Simulation summary

[DFT-r2SCAN] cubic perovskite SrTiO3: mean atomic volume = 12 Å^3/atom [expt.: volume = 11.91 Å³/atom (diffraction)]